Computed values

Formula & Symmetry & measured & Method & Volume by a learned potential, on a structure that it relaxed and DFT didn't [Å³ per atom] & Formation energy by a learned potential, on a structure that it relaxed and DFT didn't [eV per atom] & Energy above rivals by a learned potential, on a structure that it relaxed and DFT didn't [meV per atom] \\
\hline
Y2TcH2 & I4/mmm & - & a learned potential, on a structure that the potential relaxed and DFT didn't & 15.13 & -0.283 & 226 \\
Nb4CuBe & P4/mcc & - & a learned potential, on a structure that the potential relaxed and DFT didn't & 15.29 & -0.013 & 48 \\
Ba3GeN & Pnma & - & a learned potential, on a structure that the potential relaxed and DFT didn't & 30.94 & -0.541 & 51 \\
P2O5 & I41 & P2O5 (Pnma): volume 11.50 Å³/atom (233 K, diffraction); P4O10 (hexagonal, R3c): formation enthalpy -2984 kJ/mol (single crystal, 298.15 K, relative to white phosphorus) & a learned potential, on a structure that the potential relaxed and DFT didn't & 14.78 & -2.224 & 33 \\